crystal & symmetry & case & method & remark & theoretical smallest direct gap [eV] & measured \\
\hline
ordered ZnSe0.75Te0.25 & #8 & under uniaxial strain of +3% in the [010] direction & HSE06@PBE & - & 1.691 & - \\
MgGeN2 & #156 & shear strain of +6.75% between the [1-100] and [0001] directions & hybrid DFT (HSE06) & - & 1.416 & MgGeN2 (Pna21): band gap = 4.28 eV (film, optical transmittance) \\
GeSiS4 & I-4 & - & GW (G0W0 from PBE) & - & 4.020 & - \\
YSc4N5 & #12 & - & PBE0 & - & 2.522 & - \\
NaKH2S2 & #49 & at the lattice parameters of NaAgH2S2 & optB88-vdW & - & 3.230 & - \\
InGaAlN3 & #36 & +1.5% equibiaxial strain in (010), other strain components zero & HSE06@PBE & - & 2.425 & - \\
BaCu2O2 & I41/amd & -4.5% biaxial strain in the (100) plane, other dimensions held & DFT (PBE) & - & 1.062 & - \\
BeLa2Sb2S & P-6m2 & - & DFT (PBE) & - & 0.469 & - \\
β-quartz SiO2 & - & -1.5% biaxial strain parallel to (10-10) & HSE06@PBE & - & 7.652 & unstrained SiO2 (P42/mnm): optical gap = 8.75 eV (single crystal, 290 K, optical absorption threshold) \\
ordered Mg0.75Zn0.25O & #221 & - & hybrid DFT (HSE06) & - & 4.913 & - \\
tetragonal SrTiO3 & I4/mcm & -1% biaxial strain in the (001) plane & PBE0 & - & 4.150 & unstrained SrTiO3 (perovskite, I4/mcm): band gap = 3.26 eV (single crystal, 3 K, optical absorption) \\
CO2 & #180 & - & DFT (r2SCAN) & doubtful & 7.044 & - \\
Hf3SiO8 & #71 & -0.75% biaxial strain parallel to (100) & DFT (PBEsol) & - & 2.693 & - \\
GeSi5N8 & I-4 & -0.8% biaxial strain in the (001) plane & SCAN & - & 4.361 & - \\
3R-WS2 & #160 & pressure: 4.5 GPa & LDA (VWN) & - & 1.960 & WS2 (3R, R3m) at ambient pressure: smallest direct gap = 2.06 eV (77 K, A exciton transition energy, exciton binding not added) \\
K2PtH6 & #225 & +2.4% equibiaxial strain in (110), other strain components zero & DFT (PBE) & - & 4.086 & - \\